Simulation summary

When SnSb2Te4 in R-3m is calculated with rVV10 (remark: without LO-TO splitting), the ω_max(Γ) is 153 1/cm. Experiment gives it a highest zone-centre phonon of 162.4 cm⁻¹ (rhombohedral septuple-layer, single crystal, 300 K, Raman).
We ran GGA-PBEsol on ZnYMgGe2 in P3m1, #156 (remark: without LO-TO splitting) and found that its ω_max(Γ) is 276 1/cm.
When FeNaO3 in R-3c, #167 is calculated with r²SCAN (remark: not the ground state), the calculated Eg is 0.23 eV.
When SnGeBi2Te5 in R3m, #160 (+1.6% [1-100] uniaxial strain) is calculated with r2SCAN+rVV10, the calculated minimum vertical band gap is 0.353 eV.
When TiRh2Ni in P4/mmm is calculated with HSE (remark: without LO-TO splitting), the ω_max(Γ) is 260 1/cm.
When BiMgCaI in R-3m, #166 is calculated with HSE06+D3, the V/N is 34.7 Å³ per atom.
When MnMoAl in P4/nmm is calculated with HSE12, the min. optical phonon freq. at Γ (imag. as negative) is 126.9 1/cm.
When TiNiPtAl in F-43m is calculated with HSE, the calculated Eg is 0.00 eV.
We ran r2SCAN+rVV10 on GeInSbSe in P3m1 and found that its V/N is 29.7 Å³ per atom.
When yttrium niobate in P2/c, #13 (-2.4% [100] uniaxial strain) is calculated with HSE, the min. optical phonon freq. at Γ (imag. as negative) is 130.4 1/cm.
We ran optPBE-vdW on Te4Sb3AsSe2 in Cm, #8 (remark: doubtful: the gap is so narrow that the bands may be inverted) and found that its electron effective mass m* is 0.20 m_0.
We ran GGA-PBEsol on MgNi2La in R-3m, #166 and found that its intrinsic resistivity at 300 K is 27.2 uOhm cm.
When silver tetraiodozincate in P-42m, #111 is calculated with GGA-PBEsol, the min. optical phonon freq. at Γ (imag. as negative) is 28.84 1/cm, the average high-frequency dielectric constant is 5.057, the zero-frequency electronic refractive index (directional average) is 2.249 and the refractive index difference ne − no is 0.012.
We ran GGA-PBEsol on PbCsO6I in P312, #149 (remark: without LO-TO splitting) and found that its ω_max(Γ) is 649 1/cm.
We ran r²SCAN on AlInN2 in R3m, #160 (+1.6% (10-10) biaxial strain) and found that its min. optical phonon freq. at Γ (imag. as negative) is 142.8 1/cm, its lattice thermal conductivity (κxx + κyy + κzz)/3 at 300 K is 73.23 W/(m K), its lattice contribution to the thermal conductivity normal to the c axis at 300 K is 80.72 W/(m K), its lattice contribution to the c-axis thermal conductivity at 300 K is 58.25 W/(m K) and its orientation-averaged phonon thermal conductivity at 300 K for isotopically pure material is 73.93 W/(m K).
We ran LDA on Pb2SrS3 in P-3m1 and found that its V/N is 25.5 Å³ per atom.